First-principles data

Task: estimate the PET-MAD-S 1.6 (machine-learned potential) result for ZnCd2S2Se (space group Cm).
Answer: atomic volume 24.3 Å3/atom

Task: estimate the GGA-PBE result for Co4HfNbSi4 (cobalt hafnium niobium silicide) (space group Cmmm) (+2.4% biaxial strain in the (010) plane, other dimensions held).
Answer: avg. NN distance rNN 2.393 angstrom, shortest Hf nearest-neighbour distance 2.914 angstrom and distance from Hf to its farthest first-shell neighbor 3.078 angstrom

Q: What does GGA-PBEsol give for GeBi2S2Te2 (space group I-4m2)?
A: The mass density is 7.063 g/cc, the avg. NN distance rNN is 2.807 angstrom, the lattice constant a is 5.913 angstrom, the cell parameter along the c axis is 10.89 angstrom and the Bi-site bond length averaged over the 6 nearest neighbours is 2.972 angstrom.

Task: estimate the DFT-LDA result for Hf2SnSe6 (hafnium tin selenide) (space group Immm).
Answer: density of electronic states g(E) within roughly 0.2 eV on either side of the Fermi level 0.430 states/eV per atom

Q: What does GGA-PBEsol give for In2AlSb2As (space group Imm2) (on the lattice of In2GaSb2As) (remark: doubtful: the gap is so narrow that the bands may be crossed or inverted)?
A: The calculated Eg (direct) is 0.023 eV.

Task: estimate the PET-MAD-S 1.6 (machine-learned potential) result for Sn2Pb3Si3 (tin lead silicide) (space group R3m) (+2% biaxial strain in the (0001) plane).
Answer: atomic volume 32.4 Å3/atom

Task: estimate the GGA-PBEsol result for CsBiO3 (cesium bismuth oxide) (space group Pm-3m) (-0.8% uniaxial strain along [001]) (remark: doubtful).
Answer: density of electronic states g(E) within roughly 0.2 eV on either side of the Fermi level 0.599 states/eV per atom

Q: What does vdW-DF-cx give for cubic Laves phase LaAl2 (space group Fd-3m)?
A: The formation energy per atom is -0.50 eV/atom.
When LaAl2 (Fd-3m) is measured, the formation enthalpy is -150.62 kJ/mol (298 K).

Q: What does GGA-PBEsol give for ZnCdSeTe (space group P3m1)?
A: The calculated Eg (direct) is 0.640 eV.

Task: estimate the RPBE result for In2AlN3 (indium aluminum nitride) (space group Cmc21) (-2% uniaxial strain along [010]).
Answer: atomic volume 14.3 Å3/atom

Task: estimate the PBE+U result for Mn2V2Ta2O9 (manganese vanadium tantalum oxide) (space group P-3c1).
Answer: formation energy per atom -2.71 eV/atom

Q: What does DFT-LDA give for Ge2SbGaTe5 (space group P3m1) (+3% biaxial strain in the (0001) plane)?
A: The strain energy per atom is 10.03 meV per atom and the mean in-plane stress (negative in compression) is 1.955 GPa.

Task: estimate the HSE06@PBE result for Ag2CO3 (space group C2/m).
Answer: calculated Eg (direct) 2.001 eV

Task: estimate the PET-OMat-S (machine-learned potential) result for TaCuAl10 intermetallic (space group R-3).
Answer: atomic volume 16.1 Å3/atom

Task: estimate the MACE-MPA-0+D3(BJ) (machine-learned potential) result for MgSnO3 (space group P4mm).
Answer: atomic volume 13.6 Å3/atom

Q: What does PET-OMat-S (machine-learned potential) give for Co3Pd intermetallic (space group Imm2) (-3.6% biaxial strain in the (010) plane)?
A: The atomic volume is 11.2 Å3/atom.

Task: estimate the LDA (VWN) result for 3C-SiC.
Answer: reciprocal of the direction-averaged inverse hole effective mass 0.500 mₑ
When it is measured, the hole mass is 0.45 m_e (3C).

Task: estimate the GGA-PBE result for fluorite-type CoSi2 (space group Fm-3m) (at 3 GPa).
Answer: atomic volume 12.7 Å3/atom
In experiments on CoSi2 (Fm-3m) at ambient pressure, the volume is 12.87 Å³/atom (diffraction).

Task: estimate the LAK result for Hf3ZrO8 (space group P-4m2) (remark: doubtful: it includes the strain energy of another functional's geometry).
Answer: formation energy per atom -3.87 eV/atom

Q: What does GGA-PBEsol give for cubic SrF2 (space group Fm-3m) (+2.4% biaxial strain in the (110) plane, other dimensions held)?
A: The lowest zone-center optical phonon frequency (negative if imaginary) is 180.5 1/cm and the direction-averaged optical dielectric constant is 2.246.
Experiment gives unstrained SrF2 (Fm-3m) an electronic permittivity of 2.08 (square of refractive index, labelled sodium D line).

Task: estimate the GGA-PBEsol result for InBNSb (space group P3m1) (on the lattice of InBNAs).
Answer: density of electronic states g(E) within roughly 0.2 eV on either side of the Fermi level 0.098 states/eV per atom

Q: What does PBE+D3(BJ) give for wurtzite GaAs (space group P63mc)?
A: The atomic volume is 23.3 Å3/atom.
Experimentally, GaAs (F-43m) has a volume of 22.59 Å³/atom (diffraction).

Q: What does DFT-LDA give for ReSSe (space group P63mc)?
A: The formation energy per atom is -0.30 eV/atom.

Task: estimate the r²SCAN result for BiSeBr (space group Pnma).
Answer: average electron effective mass 0.30 mₑ

Q: What does revPBE give for MoMnP2 (molybdenum manganese phosphide) (space group P-3m1) (on the lattice of CrMnP2)?
A: The density of electronic states g(E) within roughly 0.2 eV on either side of the Fermi level is 0.432 states/eV per atom, the Fermi velocity averaged over the Fermi surface is 4.098 10⁵ m/s, the spin polarisation in the vicinity of the Fermi level is -7.52 % and the largest on-site spin moment is 1.368 μB.

Task: estimate the DFT-LDA result for Mg2ZnCu3 (space group R-3m).
Answer: calculated Eg 0.00 eV

Q: What does GGA-PBE give for MgTa11Si8 (magnesium tantalum silicide) (space group P4/m)?
A: The mass density is 11.70 g/cc, the avg. NN distance rNN is 2.542 angstrom, the lattice constant a is 6.730 angstrom, the cell parameter along the c axis is 7.020 angstrom and the d_avg (Ta site to first-shell neighbours) is 2.698 angstrom.

Task: estimate the PET-OMat-S (machine-learned potential) result for CsCl-type LaCd.
Answer: atomic volume 30.5 Å3/atom
As measured, it has a volume of 29.89 Å³/atom (diffraction).

Q: What does vdW-DF-cx give for IrRh intermetallic (space group P4/mmm) (-1.5% biaxial strain in the (001) plane)?
A: The lowest zone-center optical phonon frequency (negative if imaginary) is 171.7 1/cm.

Task: estimate the SCAN result for AlCrO2Cl2 (space group Pmm2) (+1.5% uniaxial strain along [010]).
Answer: largest on-site spin moment 2.730 μB

Q: What does PET-OMat-S (machine-learned potential) give for NiAs-type VS (space group P63/mmc)?
A: The atomic volume is 13.3 Å3/atom.
Experiment gives it a volume of 14.21 Å³/atom (diffraction).

Task: estimate the GGA-PBEsol result for Zn5Se2Te3 (space group R3m) (-3.6% biaxial strain in the (0001) plane).
Answer: atomic volume 24.5 Å3/atom